Calculated properties

| crystal | space group | case | functional | remark | volume [Å³ per atom] | experimental value |
|---|---|---|---|---|---|---|
| C1 Ge1 Pb1 Sn1 | No. 156 | - | DFT (LDA) | - | 22.5 | - |
| Bi3 S2 Sb3 Se4 | No. 156 | at 3 GPa | rev-vdW-DF2 | - | 26.3 | - |
| Al2 B2 O7 Pb1 | No. 155 | - | DFT-PBEsol | - | 14.2 | - |
| TaNbC | P3m1 | P3m1 order with 17% unlike pairs | DFT (r2SCAN) | - | 14.0 | - |
| K2TaNbO6 | P4/mmm | +4.5% uniaxial strain along [100] | DFT (LDA) | - | 12.7 | - |
| B1-MoN | - | - | DFT (r2SCAN) | - | 10.1 | MoN (P63mc): volume = 10.01 Å³/atom (diffraction) |
| magnesium zinc oxide (MgZnO2) | No. 216 | - | DFT-PBE | - | 12.4 | - |
| Pb2FeN2 | I4/mmm | - | MACE-MPA-0 (machine-learned potential) | not the ground state | 17.4 | - |
| beta-quartz SiO2 | - | +1.6% biaxial strain in the (10-10) plane | Tersoff (force field) | - | 14.5 | unstrained SiO2 (P6222): volume = 13.23 Å³/atom (diffraction) |
| B2 YRh | No. 221 | -0.75% uniaxial strain along [001] | DFT-PBEsol | - | 19.3 | unstrained YRh (Pm-3m): volume = 19.77 Å³/atom (diffraction) |
| La2Mn9Ru5 | I-42m | - | DFT-PBE | - | 16.2 | - |
| titanium oxide (TiO2) | No. 137 | at 6 GPa | DFT (r2SCAN) | - | 9.5 | TiO2 (P42/mnm) at ambient pressure: volume = 10.38 Å³/atom (diffraction) |